stannic oxide (SnO2) (P4_2/nmc, No. 137) was studied in PET-MAD-S 1.6+D3(BJ) (machine-learned potential) (remark: without LO-TO splitting), where its highest optical phonon frequency at Γ equals 747 cm^-1. In the lab, SnO2 (rutile, P42/mnm) shows a highest zone-centre phonon of 776 cm⁻¹ (single crystal, B2g, Raman).
Within LDA, AlTa3C2 MAX phase (uniaxial strain ∥ [0001]: +3%) is found to have an electronic density of states near the Fermi level (within about 0.4 eV) of 0.179 states/eV per atom, a strain-induced change in total energy of 11.60 meV per atom and a uniaxial stress σ (positive in tension) of 9.792 GPa.
Within PBE, Ag2KCs3Sb2 (Pm, No. 6) is found to have a compression modulus of 14 GPa.
2H-CuInO2 (P63/mmc) (-2.4% biaxial strain in the (0001) plane) was studied in PBEsol, where its unit cell dimension a equals 3.220 Å, its c-axis length equals 11.76 Å, its volumetric mass density equals 6.615 g/cm³, its mean distance to the closest neighbouring atom equals 1.921 Å and its ε_zz (z normal to the (0001) plane) equals 1.558 %.
Within MACE-MPA-0 (machine-learned potential), AlSb (F-43m) (+0.8% biaxial strain in the (001) plane) is found to have a strain-induced change in total energy of 0.847 meV per atom and a mean biaxial stress (tension positive) of 0.562 GPa.
Within PET-OMAD-S (machine-learned potential), ordered Sn0.5Ge0.25Si0.25 (P-4m2, No. 115) (uniaxial strain ∥ [110]: -0.5%) is found to have an atomic volume of 27.7 Å^3/atom.
Within HSE06@PBE, a 2D form of germanium phosphide (GeP) (+2.4% in-plane biaxial strain) is found to have a calculated bandgap of 2.19 eV.
A 2D form of ordered SnS0.5Se0.5 (constrained to the Ge2SSe lattice) was studied in r2SCAN, where its ionization potential equals 4.40 eV.
VO2 (I41/amd) was studied in PBE, where its atomic volume equals 11.0 Å^3/atom. As measured, VO2 (P21/c) has a volume of 9.79 Å³/atom (diffraction).
Within PET-OMAD-S+D3(BJ) (machine-learned potential), ordered InSe0.75S0.25 (P3m1, No. 156) (0% unlike-species pairs, P3m1 ordering) is found to have a formation energy of -0.46 eV per atom.
Within LDA, ordered GeS0.6Se1.4 (P3m1, No. 156) (constrained to the Sn5S3Se7 lattice) is found to have an electronic density of states near the Fermi level (within about 0.4 eV) of 0.408 states/eV per atom.
ordered Sc0.75Al0.25N (C2/m, No. 12) was studied in MACE-MPA-0 (machine-learned potential), where its modulus of rigidity (Hill average) equals 147.2 GPa, its aggregate Young's modulus Y (VRH) equals 361.0 GPa, its Poisson's ratio (Hill) equals 0.226, its v_L (polycrystal) equals 9.953 km s⁻¹, its shear sound speed (polycrystalline) equals 5.919 km s⁻¹ and its Debye temperature Θ_D from the average sound velocity equals 883.6 K.
crednerite MnCuO2 was studied in PBEsol (remark: not the ground state), where its atomic volume equals 11.3 Å^3/atom. Experimentally, MnCuO2 (C2/m) has a volume of 11.38 Å³/atom (diffraction).
Within PBE, Mg4CdSnO6 (P-3m1) is found to have a conduction-band effective mass of 0.90 m_0.
rubidium fluoride (RbF) (F-43m, No. 216) was studied in PBE, where its ε_s equals 4.0. As measured, RbF (rock-salt, Fm-3m) has a static permittivity of 6.2.
Within r2SCAN, PtHfGe2 (Pmn2_1, No. 31) ((001)-plane biaxial strain: +1%) is found to have a unit cell dimension a of 3.842 Å, a lattice constant b of 5.859 Å, a c-axis length of 6.395 Å, a volumetric mass density of 11.97 g/cm³, a mean distance to the closest neighbouring atom of 2.623 Å and a shortest Ge–neighbor distance in the first coordination shell of 2.583 Å.
AlIn2Cu3O6 (C2/m, No. 12) was studied in SevenNet-0 (machine-learned potential), where its compression modulus equals 136 GPa.
Within PBE, a 2D form of Sn2VS6 is found to have a net magnetization of 0.11 μB/atom.
Within HSE06, Sn2Si3Ge5 (I-4m2) (+1.2% biaxial strain in the (001) plane) is found to have a calculated smallest valence-to-conduction band gap at the same k-point of 0.679 eV.
Within PET-OMAD-S (machine-learned potential), VTiGe2Si2 (F222, No. 22) is found to have an atomic volume of 14.0 Å^3/atom.
Ca2PI (R-3m, No. 166) was studied in GLLB-SC, where its calculated smallest valence-to-conduction band gap at the same k-point equals 3.690 eV.
AlGa2LuO6 (R3, No. 146) was studied in SevenNet-l3i5 (machine-learned potential), where its modulus of rigidity (Hill average) equals 74.66 GPa, its aggregate Young's modulus Y (VRH) equals 196.3 GPa, its single-crystal elastic constant C11 equals 315.6 GPa, its single-crystal elastic constant C12 equals 154.7 GPa, its single-crystal elastic constant C13 equals 102.1 GPa and its single-crystal elastic constant C33 equals 261.6 GPa.
PdIrSi (Amm2) was studied in PBEsol, where its formation energy equals -0.53 eV per atom.
Within r2SCAN, ordered Ge0.125Si0.875 (C2/m, No. 12) ((010)-plane biaxial strain: -0.75%) is found to have a unit cell dimension a of 25.13 Å, a lattice constant b of 3.880 Å, a c-axis length of 6.645 Å, a volumetric mass density of 2.771 g/cm³, a mean distance to the closest neighbouring atom of 2.345 Å and a shortest Ge–neighbor distance in the first coordination shell of 2.380 Å.